DFT results

α-cristobalite SiO2 [P43212], (100)-oriented surface, slab thickness = 7.6 Å; LAK; VBM depth below vacuum 8.53 eV [experiment: SiO2 (amorphous): ionisation energy = 9.4 eV]
8H-ZnS [P63mc]; PBE+D3(BJ); theoretical largest E_g near the Fermi energy 2.005 eV; theoretical E_LUMO − E_HOMO 2.005 eV [experiment: band gap = 3.83 eV (8H)]
CuZr2 [C2/m], (110)-oriented surface, slab thickness = 12.0 Å; r²SCAN+D3(BJ)-ATM; workfunction 3.35 eV
LuF3 [P-3c1], (0001)-oriented surface, slab thickness = 10.3 Å; optB88-vdW (remark: doubtful: it includes the strain energy of another functional's geometry); surface energy 0.74 J/m²
In3Sn2 [C2/m]; PBE; volume 27.7 Å³/atom
KAlMo2O8 [P-3m1], (10-10)-oriented surface, slab thickness = 9.7 Å; PBE; average nearest-neighbour interatomic distance 1.817 Å; distance between the top and bottom atomic planes of the slab 11.34 Å; shortest interatomic contact 1.677 Å
IrCoSi2 [P21]; MACE-MPA-0 (machine-learned potential); lowest optical phonon frequency at Γ (imaginary shown as negative) 94.13 1/cm
In6AsP2Sb3 [P31m], (10-10)-oriented surface, slab thickness = 6.7 Å; r²SCAN+D4; VBM depth below vacuum 5.23 eV
Ge2Si5 [R3m]; PBEsol; unit-cell edge length a 3.893 Å; c-axis length 66.74 Å
SrPd2Ge2 [I4/mmm], (100) surface, 6.5 Å film; PBEsol; mean density of states in a window of roughly ±0.2 eV centred on E_F 0.510 states/eV per atom
Ga6SeS5, two-dimensional crystal; PBE; average nearest-neighbour interatomic distance 2.371 Å; thickness excluding van der Waals radii 5.075 Å; unit-cell edge length a 3.677 Å; b 21.83 Å; average distance from Se to its 3 nearest neighbors 2.495 Å; average distance from S to its 3 nearest neighbors 2.372 Å
HfTiSe2Te2 [P2/m], sheet, 1 layer; r²SCAN+rVV10; workfunction 5.02 eV
InN [F-43m]; PBE; volume 16.1 Å³/atom [experiment: InN (P63mc): volume = 15.39 Å³/atom (diffraction)]
BaTaO3 [Pm-3m]; PBEsol; mean density of states in a window of roughly ±0.4 eV centred on E_F 0.226 states/eV per atom
ordered Mg0.5Hg0.5Se [R3m], arsenic incorporated on the selenium sublattice (As(Se)) (next to 1 Hg and 3 Mg), dopant: As, 25%; r²SCAN+rVV10 (remark: doubtful); total magnetization of the cell 0.107 Bohr magnetons; maximum spin magnetic moment on a single atom 0.049 Bohr magnetons
IrPd3 [Pm-3m]; LDA; volume 13.9 Å³/atom
ordered Sn0.125Ge0.125Si0.75 [Amm2]; PBEsol; volume 22.4 Å³/atom
ordered AlAs0.75P0.25 [P-43m], tin incorporated on the aluminum sublattice (Sn(Al)), 1 out of 16; SevenNet-0+D3(BJ) (machine-learned potential); energy of substitution 0.89 eV
zinc-blende GaP [F-43m]; PBE; shear modulus (VRH average) 51.97 GPa; Young's modulus (Voigt–Reuss–Hill average) 127.5 GPa; stiffness matrix element C11 127.8 GPa; stiffness matrix element C12 52.67 GPa; stiffness matrix element C44 64.61 GPa; ν_H 0.227 [experiment: shear modulus = 56.5 GPa, Young's modulus = 142 GPa, C11 = 141.2 GPa (single crystal, 300 K), C12 = 62.5 GPa (cubic, single crystal), C44 = 70.47 GPa (single crystal, 300 K), Poisson's ratio = 0.31 (single crystal)]
t-HfO2, (100)-oriented surface, slab thickness = 8.9 Å; PBEsol; VBM depth below vacuum 5.12 eV
PbRu3O8 [Cmmm]; PBE; mean density of states in a window of roughly ±0.4 eV centred on E_F 0.624 states/eV per atom
B2 TiRu, tungsten incorporated on the titanium sublattice (W(Ti)), 1 out of 16; PBE (remark: doubtful); energy of substitution 1.80 eV
Ge5HfN8 [Pm], carbon incorporated on the nitrogen sublattice (C(N)) (site 1 of 8), 1 out of 16; PBE; unit-cell edge length a 8.249 Å; b 3.161 Å; c-axis length 8.319 Å; mean distance between the dopant and its 3 nearest neighbours 1.925 Å; volume change per atom 1.234 %
CaZnO2 [R-3m], (11-20)-oriented surface, slab thickness = 4.8 Å; r2SCAN; theoretical band-gap energy 1.39 eV